First-principles data

HfTaN3 in Pnma by r²SCAN => mass density 12.62 g/cm3, E_hull (compound itself excluded from the hull) 68 meV/atom, energy of cohesion 7.22 eV per atom
Sc2ZrN3 in P-3m1, neutral vacant N site (Va_N) by r²SCAN => M_tot(with vacancy) − M_tot(pristine) 0.00 Bohr magnetons
Zr2O(PO4)2 in Cmce by DD-RSH-CAM with spin-orbit coupling => calculated VBM–CBM gap 8.12 eV
UNbC2 in R-3m, neutral vacant C site (Va_C), C-rich limit by r²SCAN => energy of formation 1.59 eV
CaGe2O5 in P-1 by HSE => magnetization M 0.00 Bohr magnetons per atom
CrMoO4 in Cmmm by r²SCAN => calculated VBM–CBM gap 0.76 eV
Y2PdGe in P2_1/m by r²SCAN => bulk elastic modulus 86 GPa
Sc3Pd4 in R-3, (14-50) surface by RPBE (remark: on (14−50), C next to Pd, O to Sc) => RPBE energy barrier for CO2 dissociation from the molecularly adsorbed state 0.60 eV, final-state energy EFS for CO2 dissociation (adjacent fragments, RPBE) -1.94 eV
RbYO2 in R-3m by r2SCAN+rVV10 => magnetization M 0.00 Bohr magnetons per atom
tetragonal TlInTe2 by r2SCANh => atomic volume 34.0 Å3/atom; vs measured: volume = 32.28 Å³/atom (diffraction)
Li2Ni3Zn4 in P-3m1 by r²SCAN => formation enthalpy -0.19 eV per atom
Mg2SnF6 in C2/c by HSE => calculated lowest direct bandgap 4.52 eV, mass density 4.16 g/cm3, E_hull (compound itself excluded from the hull) 32 meV/atom
Ta2GaC MAX phase in P6_3/mmc by r²SCAN (remark: −0.24 eV on another face) => ΔE_H* (r2SCAN) -1.20 eV
Zr3Sb in I-4 by r²SCAN => magnetization M 0.00 Bohr magnetons per atom
Nb4WSi3 in I4/mcm, (001) surface, slab: large by r²SCAN => ΔE_O* (r2SCAN) -2.86 eV
MnHfBr6 in P-31c by r2SCAN+rVV10 => atomic volume 29.6 Å3/atom